First-principles data

## olivine-type beryllium aluminium oxide
PBE+D3 results
computed band gap Eg: 6.35 eV
experimental value: band gap = 9.0 eV (single crystal, 300 K, estimate from VUV reflection and luminescence excitation spectra)

## Ba1 I4 O12 Pd1 [P1, triclinic]
r²SCAN+rVV10 results
computed direct band gap: 2.43 eV
experimental value: band gap = 1.97 eV (UV-vis diffuse reflectance)

## chalcopyrite cadmium tin diarsenide, on the HSE06 structure
G₀W₀@HSE06 results
computed band gap Eg: 0.24 eV
experimental value: band gap = 0.26 eV (chalcopyrite, 0 K)

## Heusler Co2FeGe
vdW-DF-cx results
site-resolved spin magnetic moment of Co: 1.35 μB
site-resolved spin magnetic moment of Fe: 2.79 μB
experimental value: ordered moment = 2.56 μB (for Fe, 5 K, powder neutron diffraction)

## monazite cerium orthophosphate
HSE06+D3 results
second-order elastic constant C33: 201 GPa
second-order elastic constant C44: 54.3 GPa
second-order elastic constant C66: 49.1 GPa

## NiNb2O6 [Pbcn]
BEEF-vdW results
site-resolved spin magnetic moment of Ni: 1.57 μB

## Ni2SiO4 [Fd-3m]
r²SCANh results
computed band gap Eg: 4.31 eV

## osmium diselenide (OsSe2) [Pa-3, cubic]
r²SCANh results
cell length a: 5.954 angstrom
experimental value: a = 5.93 Å (C2 (pyrite type))